Relaxed structures from a DFT study of Co on In's site in InP (F-43m)

They can include metastable forms and reference structures, such as a clean host or a free molecule. Learned potentials proposed many of the starting structures, and made any amorphous part.

A periodic cell (CoIn63P64, charge -2, atomic moments summing to 1.8 μB), relaxed in r2SCAN+rVV10:
128
Lattice="-11.7714 0 11.7714 0 11.7714 11.7714 -11.7714 11.7714 0" pbc="T T T"
P -4.413 4.412 4.415
P -7.358 7.359 4.413
P -10.297 10.303 4.394
P -13.239 13.239 4.389
In -5.887 5.888 5.885
In -8.842 8.839 5.873
In -11.769 11.772 5.86
In -14.7 14.702 5.869
P -7.356 4.413 7.358
P -10.295 7.352 7.359
P -4.413 7.358 7.358
P -13.242 10.302 7.351
P -7.355 10.294 7.356
P -16.187 13.249 7.356
P -10.301 13.245 7.35
P -13.248 16.191 7.355
In -8.842 5.864 8.843
In -11.776 8.824 8.823
In -5.872 8.839 8.841
In -14.718 11.77 8.824
In -8.825 11.776 8.822
In -17.673 14.702 8.843
In -11.768 14.722 8.824
In -14.699 17.679 8.844
P -10.3 4.383 10.309
P -13.241 7.35 10.302
P -7.358 7.353 10.296
P -16.191 10.302 10.302
P -10.3 10.299 10.297
P -4.396 10.301 10.304
P -19.151 13.24 10.305
P -13.244 13.247 10.298
P -7.353 13.244 10.3
P -16.187 16.191 10.295
P -10.302 16.196 10.3
P -13.239 19.159 10.305
Co -11.814 0.1 11.726
In -11.771 5.857 11.772
In -14.719 8.824 11.768
In -8.826 8.824 11.773
In -17.682 11.771 11.775
In -11.772 11.774 11.771
In -5.864 11.773 11.771
In -20.674 14.629 11.834
In -14.718 14.722 11.774
In -8.825 14.723 11.768
In -17.653 17.663 11.782
In -11.77 17.689 11.773
In -14.622 20.696 11.83
P -22.21 13.055 13.105
P -13.043 22.249 13.072
P -13.235 4.383 13.242
P -10.301 7.35 13.242
P -16.183 7.352 13.249
P -19.147 10.303 13.246
P -13.245 10.299 13.244
P -7.353 10.3 13.241
P -16.191 13.245 13.242
P -10.299 13.248 13.244
P -4.393 13.235 13.246
P -19.145 16.171 13.226
P -13.242 16.196 13.241
P -7.356 16.19 13.248
P -16.161 19.158 13.223
P -10.301 19.157 13.242
In -23.48 14.629 14.64
In -11.824 20.681 14.642
In -14.626 23.481 14.63
In -14.7 5.864 14.701
In -17.669 8.839 14.702
In -11.769 8.824 14.717
In -20.65 11.825 14.663
In -14.72 11.776 14.719
In -8.825 11.77 14.718
In -17.668 14.722 14.717
In -11.775 14.723 14.718
In -5.871 14.704 14.702
In -20.598 17.643 14.717
In -14.715 17.68 14.714
In -8.843 17.676 14.701
In -17.641 20.601 14.715
P -13.246 7.352 16.185
P -16.185 10.294 16.188
P -10.301 10.3 16.19
P -19.131 13.24 16.183
P -13.242 13.244 16.191
P -7.356 13.248 16.187
P -22.088 16.171 16.17
P -16.184 16.195 16.18
P -10.295 16.189 16.188
P -19.132 19.134 16.183
P -13.228 19.148 16.171
P -16.166 22.09 16.166
In -20.597 14.722 17.646
In -14.716 20.6 17.641
In -14.7 8.838 17.671
In -17.657 11.78 17.657
In -11.772 11.773 17.68
In -14.718 14.723 17.664
In -8.84 14.704 17.672
In -23.531 17.663 17.663
In -17.658 17.663 17.657
In -11.78 17.662 17.653
In -20.599 20.6 17.674
In -17.657 23.535 17.658
P -13.239 10.301 19.149
P -16.182 13.242 19.132
P -19.134 16.195 19.131
P -13.234 16.179 19.136
P -16.185 19.136 19.129
P -19.149 22.089 19.15
P -10.297 13.236 19.151
P -22.09 19.159 19.155
In -14.676 11.812 20.639
In -17.65 14.723 20.596
In -11.815 14.658 20.648
In -14.718 17.648 20.596
In -20.6 17.68 20.601
In -17.672 20.6 20.599
In -23.485 20.695 20.693
In -20.682 23.483 20.69
P -16.179 16.18 22.08
P -19.142 19.147 22.086
P -13.157 13.135 22.16
P -22.239 22.247 22.27
In -14.669 14.659 23.5
In -17.661 17.663 23.535
In -20.671 20.679 23.491

A periodic cell (CoIn26P27, charge +2), relaxed in HSE06:
54
Lattice="-8.8286 0 8.8286 0 8.8286 8.8286 -8.8286 8.8286 0" pbc="T T T"
In -2.916 2.92 0.05
In -5.904 5.919 0.03
In -2.944 0.052 2.944
In -0.047 2.921 2.917
In -5.886 2.975 2.943
In -8.804 5.921 2.925
In -5.92 8.815 2.907
In -2.954 5.9 2.953
P -4.413 4.42 4.414
P -7.365 7.37 4.419
P -10.294 10.29 4.434
In -5.885 0.053 5.884
In -8.783 2.917 5.914
In -2.944 2.974 5.883
In -11.761 5.875 5.895
In -5.877 5.9 5.872
In -0.03 5.92 5.902
In -8.827 8.829 5.91
In -2.907 8.815 5.921
In -5.887 11.767 5.89
P -7.361 4.426 7.362
P -10.301 7.35 7.356
P -4.422 7.371 7.365
P -13.221 10.289 7.363
P -7.357 10.303 7.358
P -10.287 13.245 7.37
In -5.91 2.922 8.777
In -8.828 5.908 8.829
In -2.928 5.92 8.795
In -11.745 8.829 8.83
In -5.911 8.831 8.828
In -8.828 11.761 8.829
Co -8.822 17.586 8.834
P -16.418 10.092 10.064
P -10.144 16.389 10.138
P -10.294 4.426 10.297
P -13.235 7.37 10.292
P -7.354 7.35 10.304
P -10.298 10.304 10.3
P -4.432 10.29 10.297
P -13.243 13.227 10.296
P -7.37 13.247 10.289
In -8.83 8.831 11.746
In -5.894 5.878 11.763
In -11.768 11.765 11.771
P -10.291 7.37 13.238
P -13.243 10.294 13.245
P -7.361 10.291 13.224
P -16.19 13.229 13.243
P -10.291 13.227 13.246
P -13.241 16.163 13.245
P -13.238 13.228 16.193
P -16.344 16.389 16.345
P -10.061 10.08 16.429

A periodic cell (CoIn26P27, charge +2), relaxed in HSE06 with forces of up to 0.18 eV/Å left:
54
Lattice="-8.8286 0 8.8286 0 8.8286 8.8286 -8.8286 8.8286 0" pbc="T T T"
In -2.922 0.025 2.941
In -0.016 2.919 2.935
In -5.875 2.972 2.928
In -8.821 5.905 2.947
In -5.917 8.842 2.928
P -4.411 4.422 4.416
P -7.36 7.357 4.439
P -10.306 10.305 4.443
In -5.907 0.021 5.891
In -2.954 2.972 5.899
In -11.77 5.883 5.89
In -5.874 5.895 5.888
In -8.832 8.84 5.899
In -5.887 11.775 5.888
P -7.364 4.411 7.355
P -10.304 7.347 7.367
P -4.402 7.37 7.361
P -13.247 10.294 7.361
P -7.36 10.298 7.37
P -10.289 13.253 7.363
In -11.729 2.914 8.832
In -5.928 2.915 8.809
In -14.742 5.925 8.824
In -8.826 5.892 8.825
In -2.915 5.923 8.82
In -11.769 8.836 8.822
In -5.887 8.84 8.828
In -8.829 11.784 8.828
Co -8.826 17.615 8.836
P -16.317 10.168 10.209
P -10.187 16.285 10.241
P -10.289 4.408 10.299
P -7.35 7.348 10.294
P -13.252 7.364 10.302
P -10.3 10.292 10.298
P -4.408 10.297 10.297
P -13.248 13.232 10.293
P -7.365 13.252 10.298
In -11.78 5.892 11.76
In -5.889 5.884 11.768
In -8.82 8.835 11.752
In -11.769 11.776 11.76
P -10.298 7.36 13.227
P -13.243 10.295 13.245
P -7.35 10.303 13.221
P -16.183 13.229 13.241
P -13.242 16.177 13.244
P -10.305 13.226 13.253
In -8.838 5.912 14.714
In -11.738 8.852 14.725
In -8.821 11.746 14.722
P -13.239 13.227 16.198
P -10.158 10.164 16.289
P -16.295 16.288 16.258

A periodic cell (CoIn26P27, net moment 2 μB), relaxed in HSE06:
54
Lattice="-8.8286 0 8.8286 0 8.8286 8.8286 -8.8286 8.8286 0" pbc="T T T"
In -2.905 0.004 2.905
In -5.887 2.948 2.942
P -4.416 4.41 4.414
P -7.351 7.354 4.397
P -10.292 10.299 4.405
In -5.924 0.003 5.922
In -2.944 2.949 5.884
In -11.772 5.893 5.886
In -5.885 5.902 5.883
In -8.822 8.828 5.875
P -7.351 4.405 7.353
P -10.297 7.36 7.362
P -4.4 7.355 7.353
P -13.252 10.299 7.363
P -7.357 10.294 7.358
P -10.301 13.241 7.356
In -8.828 5.882 8.827
In -11.783 8.829 8.835
In -5.877 8.829 8.824
In -8.827 11.779 8.829
In -11.743 14.747 8.846
Co -8.824 17.634 8.833
In -14.755 11.751 8.858
P -16.286 10.199 10.201
P -10.211 16.255 10.212
P -10.302 4.407 10.305
P -13.259 7.353 10.306
P -7.36 7.357 10.298
P -10.299 10.295 10.299
P -4.403 10.299 10.293
P -13.244 13.239 10.295
P -7.355 13.245 10.303
In -14.748 8.877 11.737
In -17.627 11.752 11.731
In -8.852 14.745 11.746
In -11.774 5.9 11.772
In -5.884 5.894 11.772
In -8.833 8.83 11.781
In -11.776 11.778 11.776
P -13.24 10.291 13.247
P -16.19 13.239 13.24
P -10.295 13.236 13.249
P -13.241 16.195 13.244
P -10.303 7.353 13.256
P -7.363 10.3 13.255
In -14.709 11.779 14.711
In -17.637 14.746 14.741
In -11.733 8.873 14.751
In -8.86 11.749 14.758
P -13.236 13.237 16.192
P -10.195 10.193 16.29
P -16.275 16.255 16.274
In -11.727 11.748 17.628
In -14.741 14.745 17.635

A periodic cell (CoIn26P27, charge -1, net moment 3 μB), relaxed in HSE06:
54
Lattice="-8.8286 0 8.8286 0 8.8286 8.8286 -8.8286 8.8286 0" pbc="T T T"
In -5.889 2.95 2.941
P -4.414 4.421 4.414
P -7.355 7.358 4.399
P -10.301 10.304 4.405
In -2.941 2.951 5.886
In -5.889 5.9 5.886
In -8.828 8.832 5.873
P -7.352 4.407 7.354
P -10.297 7.359 7.36
P -4.401 7.357 7.356
P -13.25 10.304 7.355
P -7.36 10.297 7.361
P -10.301 13.254 7.356
In -8.829 5.878 8.828
In -11.783 8.832 8.829
In -5.874 8.832 8.829
In -8.828 11.788 8.829
Co -8.824 17.625 8.833
In -14.754 11.738 8.856
In -11.742 14.75 8.86
P -16.283 10.21 10.202
P -10.225 16.268 10.223
P -10.303 4.407 10.304
P -13.256 7.357 10.302
P -7.358 7.358 10.299
P -10.296 10.297 10.297
P -4.405 10.305 10.303
P -13.245 13.236 10.291
P -7.355 13.256 10.302
In -14.752 8.874 11.732
In -17.628 11.738 11.731
In -8.864 14.749 11.741
In -11.742 17.636 11.74
In -11.769 5.901 11.769
In -8.829 8.832 11.784
In -11.776 11.777 11.777
In -14.711 14.71 11.774
P -13.241 10.289 13.245
P -16.193 13.236 13.24
P -10.29 13.235 13.248
P -13.241 16.189 13.244
P -10.3 7.358 13.258
P -7.355 10.304 13.254
In -14.709 11.777 14.71
In -17.624 14.749 14.744
In -11.773 14.709 14.713
In -14.744 17.636 14.745
In -11.731 8.872 14.755
In -8.858 11.736 14.757
P -13.237 13.235 16.197
P -10.198 10.204 16.288
P -16.261 16.268 16.262
In -11.728 11.735 17.628
In -14.744 14.749 17.623

A periodic cell (CoIn26P27, charge -2, net moment 2 μB), relaxed in HSE06:
54
Lattice="-8.8286 0 8.8286 0 8.8286 8.8286 -8.8286 8.8286 0" pbc="T T T"
P -4.414 4.412 4.416
P -7.358 7.348 4.395
P -10.303 10.296 4.401
In -5.892 5.896 5.89
In -8.824 8.828 5.869
In -11.763 11.773 5.892
P -7.35 4.39 7.353
P -4.394 7.348 7.36
P -10.295 7.351 7.358
P -13.253 10.299 7.355
P -7.357 10.299 7.362
P -10.3 13.262 7.359
Co -8.843 0.076 8.817
In -8.828 5.861 8.828
In -11.788 8.825 8.83
In -5.87 8.827 8.828
In -8.828 11.796 8.831
In -14.762 11.716 8.883
In -11.71 14.777 8.894
P -16.289 10.175 10.197
P -10.163 16.322 10.169
P -10.302 4.391 10.308
P -7.359 7.349 10.301
P -13.26 7.35 10.303
P -10.299 10.296 10.299
P -4.401 10.298 10.305
P -13.241 13.239 10.285
P -7.35 13.264 10.3
In -14.759 8.883 11.729
In -17.602 11.715 11.724
In -8.892 14.774 11.71
In -11.714 17.601 11.712
In -11.765 5.895 11.767
In -8.83 8.829 11.79
In -11.78 11.782 11.785
In -5.894 11.772 11.765
In -14.704 14.702 11.78
P -13.24 10.283 13.243
P -16.2 13.24 13.243
P -10.285 13.244 13.245
P -13.241 16.196 13.244
P -10.295 7.348 13.263
P -7.349 10.295 13.261
In -14.702 11.78 14.703
In -11.782 14.702 14.708
In -11.73 8.877 14.754
In -8.88 11.722 14.756
In -17.591 14.776 14.777
In -14.769 17.598 14.776
P -13.244 13.239 16.203
P -10.208 10.192 16.277
P -16.318 16.323 16.324
In -11.728 11.723 17.607
In -14.772 14.779 17.593

A periodic cell (CoIn26P27, charge -4), relaxed in HSE06:
54
Lattice="-8.8286 0 8.8286 0 8.8286 8.8286 -8.8286 8.8286 0" pbc="T T T"
P -4.424 4.453 4.404
P -7.37 7.378 4.364
P -10.319 10.323 4.386
In -8.839 8.843 5.846
In -2.936 2.984 5.89
In -5.912 5.938 5.893
P -7.351 4.384 7.344
P -13.263 10.323 7.341
P -7.362 10.319 7.345
P -10.303 7.352 7.351
P -4.383 7.375 7.359
P -10.302 13.311 7.355
In -8.834 5.843 8.823
In -11.803 8.842 8.82
In -5.868 8.844 8.823
In -8.836 11.826 8.822
Co -8.835 17.563 8.824
In -14.831 11.659 8.93
In -11.696 14.819 8.936
P -16.483 10.024 10
P -10.13 16.446 10.106
P -10.317 4.384 10.302
P -13.29 7.378 10.285
P -7.362 7.352 10.296
P -10.307 10.318 10.3
P -4.404 10.325 10.301
P -13.261 13.227 10.266
P -7.373 13.318 10.285
In -14.838 8.976 11.645
In -17.559 11.66 11.647
In -11.763 5.938 11.745
In -5.914 11.814 11.744
In -8.956 14.83 11.676
In -11.729 17.596 11.708
In -8.83 8.843 11.796
In -11.807 11.801 11.807
In -14.715 14.671 11.773
P -13.246 10.259 13.239
P -16.225 13.228 13.22
P -13.25 16.163 13.238
P -10.3 7.375 13.276
P -7.352 10.325 13.258
P -10.266 13.23 13.255
In -14.685 11.801 14.671
In -11.782 14.67 14.702
In -11.66 8.97 14.828
In -8.944 11.659 14.828
In -17.549 14.822 14.792
In -14.775 17.596 14.763
P -13.237 13.231 16.213
P -16.38 16.449 16.361
P -10.014 10.017 16.475
In -11.665 11.661 17.536
In -14.81 14.829 17.53

A periodic cell (CoIn26P27, charge -3, net moment 1 μB), relaxed in HSE06:
54
Lattice="-8.8286 0 8.8286 0 8.8286 8.8286 -8.8286 8.8286 0" pbc="T T T"
P -4.423 4.428 4.406
P -7.37 7.354 4.373
P -10.307 10.316 4.386
In -8.832 8.836 5.848
In -2.941 2.958 5.887
In -5.908 5.91 5.886
P -7.365 4.392 7.349
P -10.307 7.365 7.349
P -13.269 10.315 7.35
P -4.393 7.353 7.352
P -7.365 10.304 7.35
P -10.305 13.281 7.35
Co -8.825 0.06 8.827
In -8.837 5.87 8.821
In -11.807 8.835 8.826
In -5.865 8.836 8.816
In -8.837 11.806 8.821
In -14.799 11.71 8.905
In -11.701 14.796 8.909
P -16.366 10.122 10.119
P -10.135 16.387 10.111
P -10.307 4.391 10.294
P -13.283 7.356 10.29
P -7.362 7.364 10.294
P -10.307 10.303 10.295
P -4.402 10.317 10.293
P -13.253 13.244 10.281
P -7.369 13.284 10.289
In -14.796 8.914 11.692
In -17.577 11.71 11.686
In -8.932 14.799 11.68
In -11.707 17.607 11.691
In -11.77 5.91 11.75
In -8.839 8.835 11.793
In -11.799 11.787 11.79
In -5.908 11.789 11.751
In -14.709 14.704 11.778
P -13.245 10.272 13.239
P -16.204 13.243 13.233
P -10.29 13.241 13.243
P -13.247 16.211 13.238
P -10.305 7.353 13.266
P -7.365 10.316 13.258
In -14.695 11.786 14.686
In -11.79 14.698 14.696
In -11.701 8.913 14.784
In -8.928 11.701 14.792
In -17.574 14.798 14.784
In -14.794 17.606 14.778
P -13.243 13.24 16.197
P -10.121 10.1 16.367
P -16.37 16.384 16.353
In -11.694 11.702 17.56
In -14.802 14.797 17.558

A periodic cell (CoIn26P27, charge +1, net moment 1 μB), relaxed in HSE06:
54
Lattice="-8.8286 0 8.8286 0 8.8286 8.8286 -8.8286 8.8286 0" pbc="T T T"
In -2.928 0.013 2.926
In -5.895 2.965 2.936
In -8.839 5.934 2.931
In -8.831 11.732 2.916
P -4.412 4.411 4.414
P -7.345 7.356 4.418
P -10.302 10.295 4.427
In -5.903 0.011 5.9
In -2.937 2.97 5.892
In -11.77 5.889 5.889
In -5.887 5.882 5.888
In -8.822 8.829 5.891
In -5.89 11.778 5.891
P -4.417 7.362 7.349
P -7.366 4.388 7.357
P -10.293 7.349 7.361
P -13.23 10.292 7.357
P -7.361 10.301 7.363
P -10.29 13.268 7.367
In -5.914 2.904 8.819
In -14.728 5.936 8.818
In -8.83 5.875 8.831
In -2.923 5.942 8.827
In -11.764 8.826 8.835
In -5.891 8.832 8.829
In -8.823 11.793 8.834
Co -8.828 17.635 8.826
P -16.279 10.161 10.209
P -10.209 16.291 10.228
P -10.3 4.385 10.295
P -7.361 7.349 10.296
P -13.24 7.357 10.312
P -10.294 10.301 10.295
P -4.419 10.298 10.302
P -13.245 13.232 10.291
P -7.357 13.272 10.298
In -11.767 5.885 11.77
In -5.89 5.887 11.765
In -8.829 8.832 11.767
In -14.729 8.856 11.759
In -11.765 11.78 11.768
P -10.308 7.363 13.243
P -13.242 10.304 13.242
P -7.356 10.297 13.24
P -16.193 13.233 13.24
P -10.294 13.236 13.246
P -13.243 16.18 13.241
In -8.823 5.941 14.731
In -11.75 8.867 14.737
In -8.851 11.729 14.742
P -13.239 13.234 16.191
P -10.201 10.167 16.285
P -16.258 16.289 16.274
In -11.745 11.73 17.639

A periodic cell (CoIn26P27, charge +2), relaxed in DD-RSH-CAM with forces of up to 0.15 eV/Å left:
54
Lattice="-8.8286 0 8.8286 0 8.8286 8.8286 -8.8286 8.8286 0" pbc="T T T"
In -5.904 3.005 2.933
In -8.846 5.969 2.931
In -8.843 11.697 2.9
In -2.963 0.049 2.969
P -4.417 4.421 4.424
P -7.359 7.361 4.446
P -10.315 10.307 4.457
In -5.848 0.05 5.847
In -2.93 3.015 5.915
In -11.769 5.879 5.895
In -5.886 5.897 5.898
In -8.836 8.846 5.908
In -5.889 11.777 5.887
P -7.374 4.384 7.362
P -10.304 7.337 7.367
P -4.428 7.37 7.365
P -13.217 10.304 7.356
P -7.366 10.305 7.373
P -10.277 13.295 7.379
In -5.949 2.877 8.821
In -14.71 5.934 8.814
In -8.831 5.884 8.833
In -2.907 5.984 8.849
In -11.761 8.845 8.836
In -5.902 8.847 8.84
In -2.905 11.713 8.827
In -8.829 11.808 8.838
Co -8.808 17.535 8.78
P -16.349 10.057 10.156
P -10.293 4.371 10.295
P -13.219 7.339 10.307
P -7.364 7.339 10.304
P -10.296 10.309 10.3
P -4.441 10.306 10.313
P -13.247 13.222 10.264
P -7.369 13.29 10.292
P -10.206 16.392 10.251
In -14.737 8.827 11.743
In -11.752 5.881 11.769
In -5.896 5.868 11.76
In -8.828 8.849 11.765
In -11.786 11.793 11.77
P -10.294 7.349 13.234
P -13.251 10.28 13.232
P -7.356 10.312 13.225
P -16.2 13.198 13.224
P -10.291 13.232 13.233
P -13.238 16.147 13.229
In -8.801 5.948 14.728
In -11.747 8.849 14.729
In -8.856 11.728 14.752
P -13.228 13.201 16.196
P -16.193 16.326 16.231
P -10.17 10.11 16.317

A periodic cell (CoIn26P27, charge +2, net moment 2 μB), relaxed in DD-RSH-CAM:
54
Lattice="-8.8286 0 8.8286 0 8.8286 8.8286 -8.8286 8.8286 0" pbc="T T T"
In -5.877 2.965 2.95
In -8.841 5.929 2.928
P -4.412 4.425 4.424
P -7.361 7.361 4.414
P -10.293 10.289 4.412
In -2.944 2.957 5.88
In -5.898 5.905 5.892
In -8.831 8.844 5.899
P -7.361 4.388 7.355
P -10.3 7.335 7.361
P -4.422 7.359 7.36
P -13.241 10.294 7.362
P -7.36 10.304 7.364
P -10.306 13.245 7.356
In -5.913 2.918 8.833
In -14.73 5.927 8.814
In -8.83 5.877 8.832
In -2.923 5.938 8.827
In -11.763 8.846 8.831
In -5.894 8.846 8.838
In -8.823 11.809 8.835
Co -8.824 17.646 8.831
P -10.3 4.385 10.298
P -7.361 7.338 10.3
P -13.237 7.353 10.297
P -16.237 10.209 10.25
P -10.293 10.306 10.296
P -4.41 10.295 10.3
P -13.237 13.232 10.279
P -7.345 13.248 10.313
P -10.253 16.246 10.263
In -17.643 11.747 11.745
In -11.766 5.897 11.765
In -5.891 5.877 11.761
In -8.824 8.848 11.767
In -2.941 8.829 11.765
In -14.725 8.86 11.756
In -11.773 11.788 11.768
P -10.296 7.353 13.235
P -13.236 10.282 13.245
P -7.355 10.299 13.244
P -16.199 13.234 13.249
P -10.288 13.227 13.237
P -13.25 16.159 13.244
In -8.822 5.933 14.735
In -5.897 8.832 14.72
In -11.746 8.859 14.736
In -8.856 11.744 14.739
In -14.715 11.784 14.712
In -11.77 14.71 14.713
P -10.238 10.206 16.25
P -13.245 13.228 16.192
P -16.226 16.245 16.237
In -11.747 11.745 17.631

A periodic cell (CoIn26P27, net moment 2 μB), relaxed in DD-RSH-CAM:
54
Lattice="-8.8286 0 8.8286 0 8.8286 8.8286 -8.8286 8.8286 0" pbc="T T T"
P -4.416 4.409 4.414
P -7.352 7.354 4.397
P -10.295 10.3 4.404
In -2.94 2.951 5.887
In -11.773 5.891 5.885
In -5.886 5.903 5.884
In -8.824 8.831 5.873
P -7.351 4.405 7.353
P -10.298 7.359 7.361
P -4.4 7.354 7.354
P -13.253 10.301 7.36
P -7.356 10.294 7.357
P -10.298 13.247 7.358
In -8.828 5.882 8.828
In -11.785 8.832 8.833
In -5.875 8.832 8.826
In -8.828 11.781 8.829
Co -8.824 17.631 8.833
In -14.75 11.753 8.859
In -11.749 14.744 8.853
P -16.261 10.225 10.225
P -10.242 16.232 10.242
P -10.303 4.407 10.306
P -13.259 7.353 10.305
P -7.359 7.356 10.3
P -10.3 10.294 10.3
P -4.403 10.301 10.297
P -13.245 13.236 10.294
P -7.358 13.25 10.3
In -14.744 8.878 11.741
In -17.626 11.754 11.735
In -11.741 17.652 11.741
In -11.773 5.902 11.772
In -5.882 5.892 11.774
In -8.832 8.833 11.783
In -11.777 11.779 11.777
In -5.891 11.779 11.767
In -8.858 14.742 11.751
P -13.24 10.287 13.247
P -16.191 13.235 13.239
P -10.294 13.233 13.25
P -13.241 16.194 13.244
P -10.302 7.353 13.257
P -7.36 10.301 13.255
In -11.737 8.874 14.747
In -14.708 11.78 14.709
In -17.631 14.744 14.736
In -14.745 17.652 14.744
In -8.861 11.752 14.754
P -13.235 13.233 16.194
P -16.243 16.233 16.244
P -10.22 10.219 16.266
In -11.731 11.751 17.627
In -14.736 14.742 17.629

A periodic cell (CoIn26P27, charge -1, net moment 3 μB), relaxed in DD-RSH-CAM:
54
Lattice="-8.8286 0 8.8286 0 8.8286 8.8286 -8.8286 8.8286 0" pbc="T T T"
In -5.89 2.95 2.94
P -4.414 4.422 4.414
P -7.355 7.358 4.396
P -10.302 10.305 4.402
In -2.941 2.95 5.886
In -5.89 5.902 5.886
In -8.828 8.832 5.87
P -7.351 4.406 7.353
P -10.297 7.36 7.36
P -4.399 7.357 7.355
P -13.252 10.306 7.354
P -7.361 10.297 7.361
P -10.302 13.258 7.355
In -8.829 5.875 8.828
In -11.786 8.832 8.829
In -5.872 8.833 8.829
In -8.828 11.79 8.829
Co -8.824 17.627 8.833
In -14.749 11.743 8.858
In -11.748 14.744 8.863
P -16.259 10.235 10.226
P -10.25 16.244 10.248
P -10.305 4.406 10.306
P -13.259 7.357 10.303
P -7.358 7.358 10.299
P -10.295 10.297 10.297
P -4.403 10.307 10.304
P -13.245 13.235 10.291
P -7.354 13.259 10.303
In -14.747 8.875 11.737
In -17.627 11.744 11.736
In -8.866 14.743 11.747
In -11.748 17.633 11.746
In -11.769 5.903 11.769
In -8.828 8.832 11.786
In -11.776 11.775 11.777
In -14.711 14.709 11.774
P -13.241 10.288 13.245
P -16.193 13.235 13.241
P -10.29 13.234 13.248
P -13.241 16.187 13.244
P -10.301 7.358 13.261
P -7.354 10.305 13.257
In -14.709 11.776 14.71
In -17.621 14.743 14.739
In -11.773 14.708 14.713
In -14.738 17.633 14.739
In -11.736 8.873 14.75
In -8.86 11.742 14.752
P -13.237 13.234 16.197
P -16.236 16.244 16.237
P -10.221 10.229 16.265
In -11.734 11.741 17.627
In -14.738 14.743 17.62

A periodic cell (CoIn26P27, charge -2, net moment 2 μB), relaxed in DD-RSH-CAM:
54
Lattice="-8.8286 0 8.8286 0 8.8286 8.8286 -8.8286 8.8286 0" pbc="T T T"
P -4.415 4.412 4.416
P -7.362 7.35 4.388
P -10.303 10.296 4.396
In -5.89 5.904 5.885
In -8.823 8.83 5.867
In -11.761 11.772 5.892
P -7.345 4.396 7.347
P -4.39 7.349 7.361
P -10.295 7.351 7.358
P -13.257 10.301 7.353
P -7.357 10.301 7.363
P -10.302 13.266 7.357
Co -8.843 0.065 8.817
In -8.828 5.859 8.827
In -11.79 8.826 8.829
In -5.868 8.827 8.828
In -8.828 11.799 8.832
In -14.76 11.724 8.881
In -11.718 14.768 8.897
P -16.282 10.2 10.203
P -10.189 16.298 10.191
P -10.307 4.397 10.313
P -7.359 7.35 10.301
P -13.266 7.352 10.301
P -10.299 10.297 10.297
P -4.399 10.3 10.305
P -13.242 13.234 10.287
P -7.349 13.268 10.3
In -14.763 8.888 11.725
In -17.603 11.723 11.726
In -8.895 14.765 11.715
In -11.722 17.597 11.718
In -11.77 5.903 11.771
In -8.83 8.831 11.791
In -11.78 11.779 11.788
In -5.896 11.772 11.764
In -14.704 14.7 11.779
P -13.239 10.278 13.244
P -16.198 13.237 13.241
P -13.24 16.192 13.244
P -10.293 7.349 13.267
P -7.348 10.296 13.265
P -10.285 13.24 13.251
In -14.699 11.777 14.701
In -11.781 14.698 14.711
In -11.725 8.88 14.758
In -8.878 11.727 14.756
In -17.588 14.767 14.77
In -14.762 17.594 14.77
P -13.24 13.233 16.205
P -10.212 10.21 16.273
P -16.296 16.299 16.299
In -11.728 11.728 17.61
In -14.764 14.772 17.589

A periodic cell (CoIn26P27, charge -2, net moment 2 μB), relaxed in DD-RSH-CAM with forces of up to 0.10 eV/Å left:
54
Lattice="-8.8286 0 8.8286 0 8.8286 8.8286 -8.8286 8.8286 0" pbc="T T T"
P -4.415 4.415 4.415
P -7.359 7.356 4.399
P -10.3 10.304 4.408
In -2.936 2.954 5.891
In -5.891 5.899 5.883
In -8.825 8.83 5.878
P -7.354 4.403 7.351
P -10.301 7.355 7.355
P -4.401 7.351 7.359
P -13.248 10.307 7.356
P -7.362 10.297 7.362
P -10.298 13.26 7.362
In -8.832 5.878 8.824
In -11.78 8.83 8.83
In -5.881 8.832 8.825
In -8.826 11.782 8.832
Co -8.829 17.653 8.829
In -14.74 11.75 8.859
In -11.744 14.746 8.864
P -16.263 10.234 10.221
P -10.236 16.261 10.238
P -10.303 4.405 10.305
P -13.257 7.356 10.3
P -7.356 7.35 10.301
P -10.298 10.295 10.293
P -4.41 10.303 10.302
P -13.238 13.234 10.3
P -7.355 13.263 10.296
In -14.744 8.863 11.743
In -17.626 11.749 11.746
In -8.857 14.744 11.745
In -11.746 17.64 11.746
In -11.773 5.899 11.768
In -8.832 8.833 11.777
In -11.769 11.763 11.786
In -5.896 11.783 11.763
In -14.705 14.707 11.779
P -13.24 10.283 13.244
P -16.187 13.237 13.245
P -10.294 13.24 13.244
P -13.239 16.195 13.246
P -10.296 7.351 13.255
P -7.353 10.3 13.25
In -11.738 8.861 14.745
In -8.864 11.746 14.738
In -14.704 11.762 14.711
In -17.625 14.746 14.742
In -11.775 14.7 14.713
In -14.738 17.639 14.741
P -13.245 13.235 16.192
P -16.249 16.261 16.25
P -10.221 10.226 16.267
In -11.747 11.747 17.624
In -14.738 14.747 17.626

A periodic cell (CoIn26P27, charge -4), relaxed in DD-RSH-CAM:
54
Lattice="-8.8286 0 8.8286 0 8.8286 8.8286 -8.8286 8.8286 0" pbc="T T T"
P -4.421 4.447 4.407
P -7.373 7.366 4.387
P -10.317 10.338 4.403
In -2.927 3.007 5.9
In -5.908 5.919 5.889
In -8.843 8.845 5.863
P -7.361 4.393 7.345
P -10.316 7.355 7.344
P -13.253 10.34 7.34
P -4.4 7.356 7.368
P -7.376 10.314 7.35
P -10.3 13.329 7.364
In -8.846 5.871 8.812
In -11.793 8.849 8.816
In -5.888 8.849 8.815
In -8.836 11.812 8.821
Co -8.839 17.517 8.817
In -14.783 11.71 8.892
In -11.727 14.788 8.919
P -16.368 10.152 10.112
P -10.237 16.356 10.225
P -10.311 4.393 10.298
P -7.363 7.349 10.293
P -13.265 7.364 10.283
P -10.306 10.316 10.282
P -4.424 10.324 10.303
P -13.25 13.225 10.289
P -7.374 13.321 10.277
In -14.796 8.902 11.686
In -17.591 11.706 11.702
In -5.918 11.832 11.74
In -8.912 14.795 11.718
In -11.764 5.92 11.753
In -8.841 8.85 11.77
In -11.79 11.747 11.8
In -14.713 14.687 11.777
In -11.763 17.646 11.757
P -13.249 10.237 13.236
P -7.356 10.326 13.234
P -16.206 13.23 13.237
P -10.287 13.231 13.231
P -13.249 16.186 13.238
P -10.289 7.36 13.261
In -5.902 8.82 14.721
In -14.696 11.746 14.685
In -11.78 14.681 14.702
In -11.701 8.901 14.787
In -8.911 11.707 14.766
In -17.572 14.792 14.765
P -13.253 13.224 16.19
P -16.253 16.354 16.254
P -10.137 10.15 16.355
In -11.723 11.71 17.579
In -14.759 14.791 17.569
